Calculated properties

Compound & Space group & System & Theory & Remark & Highest optical phonon frequency at Γ [cm⁻¹] & expt. \\
\hline
HfCoGe2 & P4/nmm & +4.5% biaxial strain in the (110) plane, other dimensions held & r2SCAN & without LO-TO splitting & 289 & - \\
YFe$_{2}$GeSi & I4mm, no. 107 & +1.5% biaxial strain parallel to (001), zero out-of-plane strain & HSE06 & doubtful: the cells may be in different spin or electronic states, so their differences needn't come from the stated change; without LO-TO splitting & 410 & - \\
InBNP & R3m, no. 160 & external pressure of 15 GPa & r2SCAN & without LO-TO splitting & 1021 & - \\
Ta$_{2}$NbAsP$_{2}$ & Amm2, no. 38 & ε_[001] = -3%, uniaxial & PBEsol & without LO-TO splitting & 381 & - \\
AuIn2 & Fm-3m & -1.6% uniaxial strain along [111] & HSE06 & without LO-TO splitting & 122 & - \\
L12 PtPd$_{3}$ & - & - & HSE06 & without LO-TO splitting & 219 & - \\
ScGaCO & R-3m, no. 166 & in the ScAlCO lattice & MACE-MPA-0 (machine-learned potential) & without LO-TO splitting & 577 & - \\
WSSe & P-6m2, no. 187 & - & GFN1-xTB (tight binding) & doubtful: it relaxed to a cell whose proportions differ from the given one's by over 8%; without LO-TO splitting & 439 & WSSe (P3m1): highest zone-centre phonon 422 cm⁻¹ (film, 1 layer, 10 K, Raman) \\
BaFeCoP2 & I-4m2 & - & MACE-MPA-0 (machine-learned potential) & without LO-TO splitting & 368 & - \\
BaCuP & P63/mmc & - & optB88-vdW & without LO-TO splitting & 229 & - \\
Ru2Cu2Zn3Cd & Fmmm & - & r2SCAN & without LO-TO splitting & 286 & - \\
L10 NiFe & P4/mmm, no. 123 & +1.2% shear deformation between [001] and [100] & HSE06 & doubtful: it relaxed to a cell whose proportions differ from the given one's by over 8%; without LO-TO splitting & 257 & - \\
ordered In$_{0.5}$Ga$_{0.5}$S$_{0.75}$Se$_{0.25}$ & P3m1, no. 156 & external pressure of 3 GPa & r2SCAN+D3(BJ) & without LO-TO splitting & 348 & - \\
Ti$_{4}$AuSiC$_{2}$ & P-6m2, no. 187 & - & PET-MAD-S 1.6 (machine-learned potential) & without LO-TO splitting & 612 & - \\
HgCd3Se2Te2 & Cmm2 & - & r2SCAN & without LO-TO splitting & 172 & - \\
CuO & P4$_{2}$/mmc, no. 131 & ε_[100] = -0.8%, uniaxial & r2SCAN & without LO-TO splitting & 535 & unstrained CuO (monoclinic tenorite, C2/c): highest zone-centre phonon 633.5 cm⁻¹ (powder, in situ Raman) \\